Computed values

[SevenNet-0 (machine-learned potential)] Sr2TiSnO6 (P4/mmm): volume = 13.1 Å3/atom
[PET-MAD-S 1.6 (machine-learned potential)] orthorhombic ordered InSe0.125S0.5Te0.375 (No. 35): formation energy = -0.50 eV/atom
[rev-vdW-DF2] GeSn3O4 (Cm): formation energy = -1.29 eV/atom
[RPBE] NaAuHg (P-6m2): Debye temperature from elastic constants = 134.2 K
[LDA] tetragonal HfCoNiSi2 (No. 119), -1.5% biaxial strain in the (100) plane: total magnetic moment per atom = 0.00 μ_B/atom
[PBEsol] HfNbCN (P4/mmm): electronic DOS in a window of about ±0.2 eV centered on the Fermi energy = 0.351 states/eV per atom, mean Fermi speed = 8.196 10⁵ m/s
[HSE06] In2GaAlAs4 (Pmm2), -2.4% biaxial strain in the (100) plane: theoretical E_g (direct) = 1.149 eV
[r2SCAN] monoclinic AlNbO4 (No. 4) (remark: doubtful): directionally averaged hole effective mass (harmonic mean) = 2.458 mₑ
[PBEsol] monoclinic Cu3In2AlO6 (No. 12), +2% uniaxial strain along [100], other dimensions held: mean distance to the closest neighbouring atom = 1.919 Å, minimum first-shell distance around O = 1.828 Å, longest O bond length in the first coordination shell = 2.190 Å
[GFN1-xTB (tight binding)] diamond cubic Sn: volume = 34.4 Å3/atom; vs lab value: volume = 34.19 Å³/atom (diffraction)
[PBE] InSbSeTe2, 2D slab, -1% biaxial strain in its plane (remark: doubtful): electron affinity χ = 4.80 eV
[PBEsol] Hf3TiSe8, sheet, +1% uniaxial strain in its plane, at right angles to a shortest lattice vector, other dimensions held: ionisation energy = 5.51 eV
[TPSS] monoclinic Sn5Si6 (No. 15): volume = 21.7 Å3/atom
[r2SCAN+rVV10] hexagonal WReSe4 (No. 187): electronic DOS in a window of about ±0.2 eV centered on the Fermi energy = 0.369 states/eV per atom, spin polarisation near the Fermi level = 72.70 %, maximum local spin moment = 0.871 μ_B
[PBE] monoclinic HfTi2VO8 (No. 8), +3% biaxial strain in the (001) plane: theoretical band gap E_g = 0.32 eV
[rSCAN] Fe4CoNi (Pm) (remark: doubtful: it includes the strain energy of another functional's geometry): formation energy = -0.06 eV/atom
[BLYP] trigonal ordered Ga0.5Al0.5 (No. 164), +3.6% biaxial strain in the (0001) plane: theoretical band gap E_g = 0.00 eV
[vdW-DF-cx] orthorhombic MnFeNi (No. 44), -1.2% biaxial strain in the (001) plane (remark: doubtful: the average over energy may be far from the value at the Fermi level itself, and can even change the other way): electronic DOS in a window of about ±0.2 eV centered on the Fermi energy = 1.436 states/eV per atom
[HSE06@PBE] rhombohedral ordered In0.5Ga0.5P0.5As0.5 (No. 160): theoretical E_g (direct) = 0.737 eV
[rigid-ion Morse (force field)] tetragonal ZrGeO4 (No. 88), +0.75% uniaxial strain along [001]: volume = 10.6 Å3/atom; vs lab value: unstrained ZrGeO4 (I41/a): volume = 10.41 Å³/atom (diffraction)
[PBE] monoclinic BaSrIn2O5 (No. 9), +1% uniaxial strain along [100]: electron band mass = 0.27 mₑ
[r2SCAN] fct FePt, +0.5% biaxial strain in the (001) plane: electronic DOS in a window of about ±0.2 eV centered on the Fermi energy = 0.634 states/eV per atom, mean Fermi speed = 5.182 10⁵ m/s, spin polarisation near the Fermi level = -58.32 %, maximum local spin moment = 3.263 μ_B, strain-induced change in total energy = 0.433 meV per atom, mean in-plane stress (negative in compression) = 1.309 GPa; vs lab value: FePt (P4/mmm): ordered moment = 2.8 μB (for Fe, by neutron diffraction, on a bulk sample)
[PBE] tetragonal ordered PbHf0.5Zr0.5O3 (No. 99), +1.6% biaxial strain in the (110) plane: theoretical band gap E_g = 2.15 eV
[PBE] monoclinic Pt3NiSi4 (No. 6), +2% biaxial strain in the (010) plane, other dimensions held (remark: doubtful): strain-induced change in total energy = 13.07 meV per atom